DFT results

| Crystal | Symmetry | System | Method | Result | lab value |
|---|---|---|---|---|---|
| CuTe2Cl | P21/c | - | PBE+D3(BJ) | theoretical minimum direct band gap 0.727 eV | - |
| SrPtSi (001) surface | P2₁3, cubic | 9.7 Å film | PBEsol | theoretical VBM–CBM gap 0.00 eV | - |
| H₄MgCdO₄ | C2/m, monoclinic | - | r2SCAN+D3(BJ) | unit cell dimension a 10.78 angstrom; lattice constant b 3.288 angstrom; cell length c 5.819 angstrom; mass per unit volume 3.889 g cm⁻³; mean distance to the closest neighbouring atom 1.208 angstrom; cell angle beta (conventional cell) 122.1 deg | - |
| HfZrCN | Pmn2₁, orthorhombic | neutral Zr monovacancy (V_Zr), 32-atom cell, from the pure elements | PBE | E_f 5.90 eV | - |
| LuCo₃B₂ | P6/mmm, hexagonal | - | PBEsol | mean density of states in a window of roughly ±0.4 eV centred on EF 0.571 states/eV per atom | - |
| PbSiGe2 | Pmn21 | (100) surface, 8.4 Å film | PBEsol | IP 4.69 eV | - |
| AgAl | - | thin (112̄0)-oriented layer, about 9 Å thick, with Ga for the outermost Al | PBE | mean distance to the closest neighbouring atom 2.730 angstrom; z_max − z_min of the atomic positions 7.566 angstrom; shortest interatomic distance between a substituted site and the remainder of the film 2.722 angstrom | - |
| Ti₃W₃Al₂C₄ | P3̄m1, trigonal | - | SevenNet-0 (machine-learned potential) | modulus of rigidity (Hill average) 42.74 GPa; aggregate Young's modulus Y (VRH) 118.6 GPa; second-order elastic constant C11 260.6 GPa; second-order elastic constant C12 146.6 GPa; second-order elastic constant C13 138.1 GPa; second-order elastic constant C33 227.0 GPa | - |
| HfS₃ (hafnium trisulfide) | P2₁/m, monoclinic | isolated sheet, 2 layers | optB88-vdW | theoretical VBM–CBM gap 1.04 eV | bulk HfS3 (monoclinic P2_1/m, P21/m): band gap 2.45 eV (single crystal, UV-VIS absorption) |
| rock-salt titanium nitride (001) surface | - | 10.5 Å film | r2SCAN | work function 2.74 eV | TiN (Fm-3m): work function 4.7 eV |
| Fe3Co | Cmmm | (010) surface, 7.9 Å film | PBEsol | mean distance to the closest neighbouring atom 2.386 angstrom; z_max − z_min of the slab's atomic positions 5.986 angstrom; shortest nearest-neighbor distance 2.335 angstrom | - |
| LaAgAl₃ | I4mm, tetragonal | - | r2SCAN+D3(BJ) | mean density of states in a window of roughly ±0.4 eV centred on EF 0.277 states/eV per atom | - |